{"formula": "GaIn3N3As", "sg": "#38", "xc": "DFT (PBEsol)", "volume per atom [Å3/atom]": 17.1}
{"formula": "InNa3", "sg": "#225", "xc": "PET-OMat-S (machine-learned potential)", "volume per atom [Å3/atom]": 30.2}
{"formula": "Cd4SeTe3", "sg": "Pm", "xc": "PET-OMAD-S (machine-learned potential)", "volume per atom [Å3/atom]": 32.7}
{"formula": "Ba2NbRuO6", "sg": "Fm-3m", "xc": "PW91", "volume per atom [Å3/atom]": 13.5}
{"formula": "Sn2CdBeP4", "sg": "#82", "xc": "PET-OMAD-S (machine-learned potential)", "volume per atom [Å3/atom]": 22.1}
{"formula": "vacancy-ordered double perovskite Rb2WCl6", "sg": "Fm-3m", "experimental value": "volume = 27.42 Å³/atom (293 K, diffraction)", "xc": "PET-OMAD-S (machine-learned potential)", "volume per atom [Å3/atom]": 26.5}
{"formula": "AgMo4", "sg": "#69", "xc": "DFT (PBE)", "volume per atom [Å3/atom]": 16.2}
{"formula": "orthorhombic TiCaO3", "sg": "#62", "experimental value": "volume = 11.17 Å³/atom (298 K, diffraction)", "xc": "rigid-ion Morse (force field)", "volume per atom [Å3/atom]": 11.2}
{"formula": "Pb2MoZrHf2", "sg": "#71", "xc": "PET-MAD-S 1.6 (machine-learned potential)", "remark": "doubtful: it relaxed to a cell whose proportions differ from the given one's by over 8%", "volume per atom [Å3/atom]": 22.2}
{"formula": "ordered Hf0.5Ti0.5Si", "sg": "#26", "xc": "DFT (PBE)", "volume per atom [Å3/atom]": 16.2}
{"formula": "YLaO3", "sg": "#164", "xc": "DFT (PBEsol)", "volume per atom [Å3/atom]": 14.6}
{"formula": "α-Zr", "sg": "P63/mmc", "experimental value": "volume = 23.28 Å³/atom (diffraction)", "xc": "EAM (force field)", "volume per atom [Å3/atom]": 23.4}